Simulation summary

## monoclinic YZr4N4 (31-2) surface in C2/m, #12
r2SCAN results
E_surf: 1.5 J/m^2

## C6O2F4 in P21/c, (10-1) surface
r²SCAN+rVV10 results
E_surf: 0.1 J/m^2

## cubic lithium zinc phosphide (LiZnP) in F-43m, #216
r²SCAN+rVV10 results
theoretical density: 3.73 g/cm³
E_hull (compound itself excluded from the hull): -132 meV/atom
cohesive energy (E_coh): 2.93 eV/atom

## MnCo2Al4 in I4/mmm
r2SCAN results
rigidity modulus: 89 GPa
tensile modulus: 217 GPa

## hexagonal Sc2Fe3Ir in P63/mmc, #194, double counting: fixed, bands: r2scan, kelvin: 600
r²SCAN+DMFT at 600 K with a fixed double counting, paramagnetic results
energy gap from paramagnetic DMFT: 0.0 eV
DMFT long-time local moment along one axis in the paramagnetic state, maximum over sites: 0.97 μB
largest DMFT instantaneous local moment m_inst along the spin quantisation axis: 2.03 μB

## orthorhombic Li2MgH4 in Pbam, #55
r²SCAN+rVV10 results
rigidity modulus: 32 GPa
tensile modulus: 75 GPa

## ilmenite-type cadmium titanium oxide (10-14) surface
r2SCAN results
E_surf: 0.9 J/m^2

## orthorhombic Y12Co5Bi in Immm, #71
r2SCAN results
remark: the magnetic order is undecided
largest atom-resolved magnetic moment: 1.52 μB
magnetisation μ0M: 0.00 T
magnitude of the spin polarisation of the Fermi-level density of states: 0.00 %
ferromagnetic stabilization energy relative to the lowest competing magnetic order: -9 meV per magnetic atom

## rhombohedral strontium fluorosilicate (SrSiF6) in R-3m, #166
AFQMC on cohesion (with the RPA's size correction) results
AFQMC atomization energy per atom: 5.25 eV/atom
fraction of the cohesive energy due to electron correlation: 25.5 %

## PbFCl-type barium hydride bromide
r2SCAN results
ΔEf: -1.7 eV/atom

## orthorhombic Sr2CaP2 in Cmc21, #36
LAK results
net spin moment: 0.0 μB/atom

## orthorhombic YInS3 in Pnma, #62
r²SCANh results
ΔEf: -1.6 eV/atom

## orthorhombic Tm6Ni2Hg (100) surface in Immm, #71, spin-paired calculation
r2SCAN results
E_surf: 1.2 J/m^2

## tetragonal Ba3Zr2S7 in I4/mmm, #139
HSE06 results
calculated minimum direct energy gap: 1.61 eV
expt.: Ba3Zr2S7 (P42/mnm): band gap = 1.28 eV (single crystal, 295 K, photoluminescence peak)

## tetragonal La2SnTe in I41/amd, #141
r2SCAN results
ΔEf: -1.4 eV/atom

## Mg2Ge3O8 in C2/m
the RPA on the bulk modulus (on r²SCAN's orbitals) results
B0 (RPA): 164 GPa